[r2SCAN] cadmium selenide (P6₂22): volume = 25.6 Å³/atom [measured: CdSe (P63mc): volume 28.05 Å³/atom (diffraction)]
[HSE12] RuCuP (F-43m): volume = 13.2 Å³/atom